Calculated properties

PET-MAD-S 1.6 (machine-learned potential) predicts that SiSn in Imm2 has a formation energy of 0.2 eV/atom.

r²SCAN predicts that NiCo2Fe in P-6m2, No. 187 (remark: doubtful: it includes the strain energy of another functional's geometry) has a formation energy of 0.0 eV/atom.

r2SCAN+D3(BJ) gives Zr4HfS10 in Immm (remark: doubtful: it includes the strain energy of another functional's geometry) a formation energy of -1.6 eV/atom.

PBE predicts that K4PCl in P-6m2 has a formation energy of -0.7 eV/atom.

LAK predicts that InSbPAs in Pmm2, No. 25 (remark: doubtful: it includes the strain energy of another functional's geometry) has a formation energy of 0.1 eV/atom.

PBEsol predicts that LaOF in P4/nmm, No. 129 has a formation energy of -3.8 eV/atom. Experimentally, LaOF (R-3m) has a formation enthalpy of -1211 kJ/mol, or -4.184 eV/atom (powder, 298 K, oxide melt drop solution calorimetry).

r²SCAN predicts that Cd5SSe4 in Immm has a formation energy of -0.7 eV/atom.

PET-OMat-S (machine-learned potential) gives Cd6P3As in R-3m a formation energy of 0.1 eV/atom.

r2SCAN+rVV10 gives SnZnO2 in P4/nmm, No. 129 (remark: doubtful: it includes the strain energy of another functional's geometry) a formation energy of -1.4 eV/atom.

MS2 predicts that TaVGe2 in Pmm2, No. 25 (remark: doubtful: it includes the strain energy of another functional's geometry) has a formation energy of -0.2 eV/atom.

WC gives ZrTi2TaSi8 in C222 (remark: doubtful: it includes the strain energy of another functional's geometry) a formation energy of -0.6 eV/atom.

r2SCAN+rVV10 predicts that SnTi2Pb3O9 in P4mm, No. 99 (remark: doubtful: it includes the strain energy of another functional's geometry) has a formation energy of -2.3 eV/atom.

MACE-MPA-0+D3(BJ) (machine-learned potential) gives Al2SeS in P-6m2, No. 187 a formation energy of -0.8 eV/atom.

PBEsol predicts that Al2NP in P3m1 has a formation energy of -0.7 eV/atom.

PBE+D3(BJ) gives LiPO3 in R3m, No. 160 a formation energy of -2.0 eV/atom. In experiments on LiPO3 (monoclinic, P2/c), the formation enthalpy is -1254.8 kJ/mol (298 K).

PBE gives SmFe6Ge6 in Cmcm a formation energy of -0.3 eV/atom.

revTPSS gives antiperovskite InSc3N (remark: doubtful: it includes the strain energy of another functional's geometry) a formation energy of -1.2 eV/atom.

LDA predicts that ZnCdMgS3 in P3m1, No. 156 (remark: doubtful: it includes the strain energy of another functional's geometry) has a formation energy of -0.9 eV/atom.

PBEsol predicts that Sc4ZnCdO8 in F-43m, No. 216 has a formation energy of -3.0 eV/atom.

r2SCAN+D3(BJ) predicts that AlGa3In2P6 in Cm, No. 8 (remark: doubtful: it includes the strain energy of another functional's geometry) has a formation energy of -0.2 eV/atom.

PBEsol predicts that orthorhombic NbPO5 in Pnma, No. 62 has a formation energy of -2.6 eV/atom.

PBE+D3(BJ) predicts that LuTe in F-43m, No. 216 has a formation energy of -0.6 eV/atom.

TPSS predicts that AlB3N3P in Pmm2 (remark: doubtful: it includes the strain energy of another functional's geometry) has a formation energy of -0.5 eV/atom.

PBEsol gives HfY2SiO7 in Cm, No. 8 a formation energy of -3.4 eV/atom.